Computed values

SrB2O4 (space group Cccm), on the lattice of CaB2O4 by GGA-PBEsol -> hole eff. mass (directional harmonic avg.) 1.367 m₀, median energy of optical transitions 13.62 eV
Nb (space group Im-3m) by r²SCAN (remark: doubtful: two programs disagree under PBEsol) -> index of refraction n for 589 nm light 2.954 [measured: refractive index = 2.83 (at 632.8 nm)]
AlAg (space group Pmma) by HISS (remark: doubtful) -> mean Fermi velocity ⟨v<sub>F</sub>⟩ 9.360 10⁵ m/s
ScP (space group P-6m2), +1.5% uniaxial strain along [11-20] by r²SCAN -> volume per atom 19.8 Å^3/atom [measured: unstrained ScP (Fm-3m): volume = 18.74 Å³/atom (diffraction)]
Rb<sub>2</sub>CdSnTe<sub>4</sub> (space group I-42m) by GGA-PBEsol (remark: without LO-TO splitting) -> maximum zone-center phonon frequency (no LO-TO splitting) 187 cm-1
Pb<sub>5</sub>S<sub>4</sub>Se (space group I4/m) by PET-OMat-S (machine-learned potential) -> formation energy from the elements -0.55 eV atom⁻¹
HfIrSn (space group F-43m) by HSE (remark: doubtful: it includes the strain energy of another functional's geometry) -> formation energy from the elements -0.86 eV atom⁻¹
strontium superoxide (space group P2/m) by GGA-PBEsol (remark: doubtful: a missing or small moment may come from starting with too little spin, or none) -> density of states N(E) averaged over approximately E<sub>F</sub> ± 0.2 eV 1.172 states/eV per atom
nickel tantalate (space group P-42<sub>1</sub>m) by rMGGAC -> magnetization M 0.22 μB per atom
Na<sub>2</sub>OsRuF<sub>12</sub> (space group C2) by SevenNet-0 (machine-learned potential) -> volume per atom 15.7 Å^3/atom
Cu<sub>2</sub>SnTe<sub>3</sub> (space group Cm), Cm configuration by PET-OMat-S (machine-learned potential) -> volume per atom 29.5 Å^3/atom
Ga<sub>2</sub>PAs (space group P-4m2), constrained to the In<sub>2</sub>PAs lattice by GFN1-xTB (tight binding) -> min. optical phonon freq. at Γ (imag. as negative) 81.93 cm-1
In<sub>5</sub>GaSe<sub>8</sub> (space group I-4), constrained to the In<sub>5</sub>GaS<sub>8</sub> lattice by HSE -> density of states N(E) averaged over approximately E<sub>F</sub> ± 0.4 eV 0.162 states/eV per atom
Co<sub>5</sub>Si (space group P-3m1) by PBEsol+SOC -> density of states N(E) averaged over approximately E<sub>F</sub> ± 0.2 eV 1.504 states/eV per atom, largest local spin magnetic moment μ<sub>spin</sub> 1.660 μ_B, maximum on-site orbital magnetic moment (absolute value) 0.086 μ_B
C<sub>16</sub>H<sub>4</sub>Cl<sub>4</sub>N<sub>4</sub> (space group P-1) by r2SCAN+D3(BJ)-ATM (remark: doubtful) -> hole eff. mass (directional harmonic avg.) 1.308 m₀
KNaLiCu<sub>3</sub>P<sub>2</sub> (space group R3m) by r²SCAN -> median energy of optical transitions 2.385 eV
Hf<sub>2</sub>Fe<sub>2</sub>Ir<sub>4</sub>CoNi<sub>3</sub>Ga<sub>4</sub> (space group Fmm2) by mBEEF -> density of states N(E) averaged over approximately E<sub>F</sub> ± 0.4 eV 0.492 states/eV per atom, spin polarisation in the vicinity of the Fermi level 0.72 %, largest local spin magnetic moment μ<sub>spin</sub> 2.994 μ_B
CoPt<sub>2</sub>Cu (space group P4/mmm) by WC -> density of states N(E) averaged over approximately E<sub>F</sub> ± 0.2 eV 0.741 states/eV per atom, mean Fermi velocity ⟨v<sub>F</sub>⟩ 4.269 10⁵ m/s, spin polarisation in the vicinity of the Fermi level -41.92 %, largest local spin magnetic moment μ<sub>spin</sub> 1.938 μ_B, atomic orbital magnetic moment (most magnetic element) 0.070 μ_B
CrHfF6 (space group I4/mmm), no spin by SCAN+rVV10 -> calculated energy gap 0.00 eV
MoCr3B4 (space group Pm) by r²SCAN -> density of states N(E) averaged over approximately E<sub>F</sub> ± 0.2 eV 0.673 states/eV per atom
RhGa<sub>2</sub> (space group P4/mmm) by WC -> density of states N(E) averaged over approximately E<sub>F</sub> ± 0.2 eV 0.489 states/eV per atom, mean Fermi velocity ⟨v<sub>F</sub>⟩ 6.515 10⁵ m/s
tetragonal cesium lead bromide by r2SCAN+D3(BJ) -> hole eff. mass (directional harmonic avg.) 0.240 m₀ [measured: CsPbBr3 (Pnma): hole mass = 0.26 m_e (angle-resolved photoelectron spectroscopy)]
Ti4MoIr3 (space group I4/mmm) by r²SCAN -> elastic stiffness coefficient c<sub>33</sub> 411.9 GPa, elastic stiffness coefficient c<sub>44</sub> 98.96 GPa, ν<sub>VRH</sub> 0.347, aggregate compressional wave velocity V<sub>P</sub> 5.304 km s⁻¹, polycrystalline transverse sound velocity 2.567 km s⁻¹, Debye temperature derived from elastic moduli 348.9 K
Sr<sub>2</sub>Pt<sub>3</sub>LiAs<sub>4</sub> (space group P-4m2) by r2SCAN+SOC -> formation energy from the elements -0.91 eV atom⁻¹